First-principles data

We ran WC on the (001) facet of cubic PbBi (Fm-3m) (6.4 Å slab) (remark: doubtful: it includes the strain energy of another functional's geometry) and found that its specific surface energy is 0.2 J m-2. We ran PBE on Ag substituting for Au in AuIn2 (Fm-3m) (1 in 8) and found that its lattice parameter along the a axis is 6.688 Å, its mean dopant–neighbour distance over the 8 closest atoms is 2.903 Å and its lattice volume change on a per-atom basis is 0.156 %. When the (10-10) facet of trigonal Ti2CN (P-3m1) (10.4 Å slab) is calculated with r2SCAN, the E_vac − EF is 2.9 eV. When F incorporated on the S sublattice (F_S) in hexagonal Hf2N2S (P63/mmc) (1-in-6 replacement) is calculated with PBEsol, the lattice parameter along the a axis is 3.560 Å, the c-axis length is 12.60 Å, the mean dopant–neighbour distance over the 12 closest atoms is 2.944 Å and the lattice volume change on a per-atom basis is -0.050 %. We ran revPBE+D3(BJ) on a neutral Sn monovacancy (V_Sn) (site 2 of 2) in orthorhombic Sn3SiO8 (Cmmm) (24-atom host supercell, chemical potentials taken from the elemental phases) (remark: doubtful: it includes the strain energy of another functional's geometry) and found that its energy of formation is 10.9 eV. When the (010) facet of monoclinic Y2Cl3 (C2/m) (3.8 Å slab) is calculated with PBE, the VBM depth below vacuum is 3.0 eV. When a neutral Pt monovacancy (V_Pt) in cubic FePtNi6 (Fm-3m) (32-atom simulation cell) is calculated with PBEsol, the near-Fermi-level density of states (DOS, window half-width ≈ 0.4 eV) is 1.168 states/eV per atom, the spin polarization near EF is -59.16 %, the net μ_spin per cell is 28.42 Bohr magnetons and the largest single-site spin moment (m_max) is 2.971 Bohr magnetons. When 1T-NbS2 (+1% biaxial strain in the (0001) plane) is calculated with PBE+D3(BJ), the near-Fermi-level density of states (DOS, window half-width ≈ 0.4 eV) is 0.514 states/eV per atom. As measured, Ge (P63/mmc) has a = 3.986, c = 6.577 Å (nanostructure, synchrotron X-ray diffraction). When lonsdaleite Ge is calculated with PBEsol, the lattice parameter along the a axis is 4.006 Å and the c-axis length is 6.604 Å. We ran PBE on the (11-20) facet of hexagonal CoAg (P-6m2) (4.1 Å slab) and found that its E_vac − EF is 4.4 eV. When the (001) facet of tetragonal NiCu (P4/nmm) (21.1 Å slab) is calculated with WC (remark: doubtful: it includes the strain energy of another functional's geometry), the specific surface energy is 1.9 J m-2. We ran PBE on the (11-20) facet of trigonal In2GaAs3 (P3m1) (4.3 Å slab) and found that its mean distance to the closest neighbouring atom is 2.536 Å, its separation of the film's two opposite outermost atomic planes is 2.829 Å and its closest atom–atom distance is 2.444 Å. We ran PBEsol on N incorporated on the C sublattice (N_C) (site 5 of 6) in trigonal TaSiC2 (P3m1) (1-in-18 replacement) and found that its lattice parameter along the a axis is 3.196 Å, its c-axis length is 16.40 Å, its mean dopant–neighbour distance over the 4 closest atoms is 2.015 Å and its lattice volume change on a per-atom basis is -0.560 %. We ran PBEsol on Zn substituting for As in Ru4AsP (P4mm) (1 in 4) and found that its near-Fermi-level density of states (DOS, window half-width ≈ 0.4 eV) is 0.968 states/eV per atom. When the (11-20) surface of GeSiC2 (R3m) (9.5 Å film) is calculated with PBEsol, the E_vac − EF is 4.7 eV. When Sc incorporated on the Sb sublattice (Sc_Sb) in triclinic Bi4Sb2Te9 (P-1) (1-in-4 replacement) is calculated with vdW-DF-cx, the calculated maximum gap around the Fermi energy is 0.700 eV and the calculated occupied-unoccupied gap is 0.700 eV. We ran LDA on a (001) film of W2Re (roughly 13 Å in thickness, a {110} face of the cubic parent, outermost tungsten substituted with molybdenum) and found that its density of states at the Fermi level is 0.965 states/eV per atom. When a neutral Si monovacancy (V_Si) (site 3 of 5) in monoclinic PbSi5C6 (Pm) (24-atom host supercell, chemical potentials taken from the elemental phases) is calculated with PW91 (remark: doubtful: it includes the strain energy of another functional's geometry), the energy of formation is 5.7 eV. When As incorporated on the Se sublattice (As_Se) (site 3 of 6) in trigonal NbWSSe3 (P3m1) (doped with 16.7% arsenic) is calculated with GFN1-xTB (tight binding), the near-Fermi-level density of states (DOS, window half-width ≈ 0.4 eV) is 0.803 states/eV per atom. When a neutral Au vacancy in Na2AuAs (Cmcm) (32-atom cell) is calculated with PBE (remark: doubtful), the net μ_spin per cell is 0.313 Bohr magnetons and the largest single-site spin moment (m_max) is 0.047 Bohr magnetons. When a sheet of trigonal Sc2Ge2S5 (P-3m1) (layer count 2) is calculated with optB88-vdW, the CBM depth below vacuum is 5.1 eV. When Te incorporated on the Cl sublattice (Te_Cl) in KCl (1-in-16 replacement) is calculated with PBEsol, the lattice parameter along the a axis is 6.280 Å, the mean dopant–neighbour distance over the 6 closest atoms is 3.311 Å and the lattice volume change on a per-atom basis is 3.099 %. Experimentally, HfO2 (phase not stated) has an electron affinity of 2.5 eV. We ran LDA on the (010) surface of monoclinic HfO2 (P21/c) (10.3 Å film) and found that its CBM depth below vacuum is 2.1 eV. When a sheet of monoclinic W2MoS6 (Cm) (layer count 2) is calculated with HSE06@PBE (remark: doubtful), the CBM depth below vacuum is 3.7 eV. We ran HSE06@PBE on tetragonal Li6ZnO4 (P42/nmc) and found that its calculated maximum gap around the Fermi energy is 5.303 eV and its calculated occupied-unoccupied gap is 5.303 eV. We ran r2SCAN on the (11-20) facet of 3R-LaCuO2 (3.8 Å slab) and found that its calculated bandgap is 2.7 eV. When a sheet of rhombohedral BiSbTe3 (R3m) (layer count 2) is calculated with PBE+D3 (remark: doubtful), the VBM depth below vacuum is 5.0 eV. Experiment gives Te (P3121) a band gap of 0.33 eV (298 K). We ran PBE on trigonal Te (P3121) and found that its calculated maximum gap around the Fermi energy is 0.298 eV and its calculated occupied-unoccupied gap is 0.298 eV. We ran PBEsol on a sheet of MoSTe (remark: doubtful) and found that its VBM depth below vacuum is 5.4 eV. We ran LDA on the (100) facet of orthorhombic NiCu2 (Immm) (6.2 Å slab) (remark: doubtful) and found that its near-Fermi-level density of states (DOS, window half-width ≈ 0.2 eV) is 0.677 states/eV per atom. Experimentally, NiSi2 (Fm-3m) has a work function of 5.03 eV. When the (111) surface of NiSi2 (Fm-3m) (9.3 Å film) is calculated with rev-vdW-DF2, the E_vac − EF is 4.7 eV. When tetragonal InGa2B2P5 (I-4m2) is calculated with LAK (remark: doubtful: it includes the strain energy of another functional's geometry), the formation enthalpy is -0.2 eV/atom.